Calculated properties

Q: What does r²SCAN give for V4Ni7Sb4 (P-42m)?
A: The net magnetic moment μ is 0.0 μB per atom.

Task: estimate the r²SCAN result for K2TlGdO4 (R-3m).
Answer: largest local moment 6.86 μB, spontaneous magnetization 0.00 T and energy by which FM order is favored over the best competing order -4 meV per magnetic atom

Q: What does GGA-PBE give for K3CuO2 (P42/mnm)?
A: The net magnetic moment μ is 0.0 μB per atom.

Task: estimate the r²SCAN result for CaMn2As2 (I4/mmm).
Answer: enthalpy of formation -0.8 eV/atom

Task: estimate the G0W0 from r2SCAN, before the exciton result for hexagonal LaAcCl6 (P-6, no. 174).
Answer: one-shot GW bandgap before subtracting the exciton binding energy 7.83 eV

Q: What does r2SCAN0 give for cubic Cs2KYCl6 (Fm-3m, no. 225)?
A: The calculated electronic band gap is 7.6 eV.

Task: estimate the r²SCAN result for orthorhombic WCoSi (Imma, no. 74).
Answer: shear modulus μ 188 GPa and Young's modulus 469 GPa

Task: estimate the r²SCAN result for Sr3Mn2Sb2Te2 (R3m).
Answer: theoretical density 4.93 g cm⁻³, decomposition energy ΔEd (compound minus competing phases) 41 meV per atom and cohesive energy 3.63 eV/atom

Task: estimate the HSE result for orthorhombic PbBiO2F (Pmn2_1, no. 31).
Answer: calculated direct band gap 3.16 eV

Q: What does r2SCAN+rVV10 give for monoclinic CdV2O5Cl2 (C2/m, no. 12)?
A: The theoretical density is 3.61 g cm⁻³ and the cohesive energy is 4.94 eV/atom.

Q: What does r2SCAN+rVV10 give for tetragonal U2PdSb4 (P-4m2, no. 115)?
A: The net magnetic moment μ is 0.0 μB per atom.

Q: What does r²SCAN give for tetragonal Sc4CF6 (P4_2/nmc, no. 137)?
A: The enthalpy of formation is -3.2 eV/atom.

Q: What does r2SCAN+rVV10 give for rhombohedral Ni2Te3 (R-3m, no. 166)?
A: The net magnetic moment μ is 0.0 μB per atom.

Q: What does r²SCAN give for cubic HgOs2O6 (Fd-3m, no. 227)?
A: The V/N is 14 Å³ per atom.

Q: What does r²SCAN give for tetragonal VSbO4 (P-42_1m, no. 113)?
A: The enthalpy of formation is -2.1 eV/atom.

Q: What does GGA-PBE give for rhombohedral LiGdS2 (R-3m, no. 166)?
A: The V/N is 21 Å³ per atom.

Q: What does PBE0 give for cubic Lu3Ga2B3O12 (Ia-3d, no. 230)?
A: The calculated direct band gap is 5.57 eV, the theoretical density is 7.92 g cm⁻³ and the decomposition energy ΔEd (compound minus competing phases) is 142 meV per atom.

Task: estimate the r2SCAN+U result for rhombohedral CrAsO3 (R-3, no. 148).
Answer: theoretical density 4.24 g cm⁻³

Q: What does r²SCAN give for tetragonal LuCr2Ga4 (I4/mmm, no. 139)?
A: The V/N is 16 Å³ per atom.

Q: What does GGA-PBE give for rhombohedral FeF4 (R-3, no. 148)?
A: The largest local moment is 2.81 μB, the spontaneous magnetization is 0.00 T and the energy by which FM order is favored over the best competing order is -22 meV per magnetic atom.

Task: estimate the HSE result for Tl2AgGaF6 (I4/m).
Answer: calculated direct band gap 4.65 eV

Task: estimate the HSE result for orthorhombic KCaF3 (Pnma, no. 62).
Answer: calculated electronic band gap 9.0 eV
As measured, KCaF3 (Pnma) has a band gap of 10.86 eV.

Task: estimate the GGA-PBE result for spinel CdCr2Se4 (Fd-3m, no. 227).
Answer: V/N 23 Å³ per atom
Measurements on CdCr2Se4 (Fd-3m) find a volume of 22.07 Å³/atom (diffraction).

Q: What does r2SCAN+rVV10 give for cubic YCmBr6 (Pn-3, no. 201)?
A: The calculated direct band gap is 3.63 eV.

Q: What does vdW-DF-cx give for trigonal Si2O3ClF (P3, no. 143)?
A: The net magnetic moment μ is 0.0 μB per atom.

Q: What does r²SCAN give for orthorhombic InGa3 (Pmmn, no. 59)?
A: The V/N is 21 Å³ per atom.

Q: What does r²SCAN give for Ba4N2Se (P2/m)?
A: The theoretical density is 4.86 g cm⁻³ and the cohesive energy is 3.93 eV/atom.

Task: estimate the HSE result for tetragonal Rb2AgAuI6 (I4/mmm, no. 139).
Answer: calculated direct band gap 0.85 eV

Q: What does r²SCAN give for cubic LaRuSb (P2_13, no. 198)?
A: The net magnetic moment μ is 0.0 μB per atom.

Task: estimate the r2SCAN+rVV10 result for orthorhombic CdMnTe2 (Pmc2_1, no. 26).
Answer: net magnetic moment μ 0.0 μB per atom

Task: estimate the GGA-PBE result for LiLa4RhSi4 (P21/m).
Answer: largest local moment 0.14 μB, spontaneous magnetization 0.03 T, spin polarization ratio at the Fermi energy (absolute value) 32 % and energy by which FM order is favored over the best competing order 18 meV per magnetic atom

Q: What does r2SCAN+U+rVV10 give for tetragonal Rb2FeAuCl6 (I4/mmm, no. 139)?
A: The largest local moment is 3.88 μB, the spontaneous magnetization is 0.00 T and the energy by which FM order is favored over the best competing order is -142 meV per magnetic atom.